Calculated properties

r2SCAN run on half-Heusler MgCuSb [F-43m] finished: volume = 19.7 Å³/atom [observed: volume = 19.55 Å³/atom (diffraction)]
revTPSS run on Y4Se3S [Pm-3m, no. 221] finished: volume = 23.0 Å³/atom
r2SCAN run on NaGeH3 [P21/m] finished: volume = 13.8 Å³/atom
r2SCAN run on TiSnS2Se2 [C2, no. 5] finished: volume = 28.9 Å³/atom
PBEsol run on SbB3N4 [P-4m2, no. 115] finished: volume = 8.1 Å³/atom
HSE12s run on InGaO2 [R-3m, no. 166] finished: volume = 12.4 Å³/atom
r2SCAN run on Mg7ZnO8 [Pmmm] finished: volume = 9.3 Å³/atom
TPSS run on TiAuAl [P63/mmc] finished: volume = 16.2 Å³/atom
PBEsol run on AgNiP [F-43m] finished: volume = 14.6 Å³/atom
EAM (force field) run on Ag3Au [P63/mmc, no. 194] finished: volume = 16.9 Å³/atom
MACE-MPA-0 (machine-learned potential) run on MgZn2S3 [Immm, no. 71] finished: volume = 16.9 Å³/atom
r2SCAN run on SrBeSbH [P3m1], -1.5% uniaxial strain along [0001] finished: volume = 19.0 Å³/atom
r2SCAN+rVV10+SOC run on RbLaIn2Cl6 [R3, no. 146], -0.8% biaxial strain in the (10-10) plane finished: volume = 32.5 Å³/atom
r2SCAN+SOC run on Ca2LaGaN [P4/mmm] finished: volume = 23.8 Å³/atom
HSE06 run on V8Pd [I4/mmm, no. 139], at 3 GPa finished: volume = 13.0 Å³/atom
r2SCAN run on VMoGe4 [Cmmm, no. 65] finished: volume = 14.8 Å³/atom
HSE06 run on CaZn3Al [I4mm] finished: volume = 19.8 Å³/atom
HSE06 run on Ba3Pb3Sr2Ta4O18 [P-6] finished: volume = 16.3 Å³/atom
PBEsol run on BaAg2NbS4 [I222] finished: volume = 23.4 Å³/atom
r2SCAN run on LiCaAs [P4/nmm, no. 129] finished: volume = 28.4 Å³/atom
r2SCAN run on Ru2CoCu [R-3m] finished: volume = 12.6 Å³/atom
PBEsol run on SrCd3O4 [Pm-3m, no. 221] finished: volume = 13.8 Å³/atom
PBEsol run on tungsten silicide [Fddd, no. 70] finished: volume = 13.3 Å³/atom [observed: WSi2 (I4/mmm): volume = 13.48 Å³/atom (diffraction)]
r2SCAN+D3(BJ) run on HfZrTi2S8 [P3m1, no. 156] finished: volume = 20.8 Å³/atom
HSE12s run on tetragonal silicon(IV) sulfide, +2.25% uniaxial strain along [110] finished: volume = 22.5 Å³/atom [observed: unstrained SiS2 (I-42d): volume = 21.34 Å³/atom (diffraction)]
r2SCAN+D3(BJ) run on HfZrS4 [C2/m, no. 12] finished: volume = 22.9 Å³/atom
HSE06 run on MnIrTe [F-43m, no. 216] finished: volume = 19.5 Å³/atom
rVV10 run on PdPtSn2S8 [P-1, no. 2], +2.4% biaxial strain in the (100) plane finished: volume = 22.0 Å³/atom
PBEsol run on hcp Mg [P63/mmc] finished: volume = 22.5 Å³/atom [observed: volume = 23.24 Å³/atom (diffraction)]
MACE-MPA-0 (machine-learned potential) run on TaMoAu2 [Pmmm, no. 47] finished: volume = 17.0 Å³/atom
r2SCAN run on In4AsP2Te [Cmmm] finished: volume = 23.5 Å³/atom
HSE06 run on RbAgS [P63/mmc, no. 194] finished: volume = 27.6 Å³/atom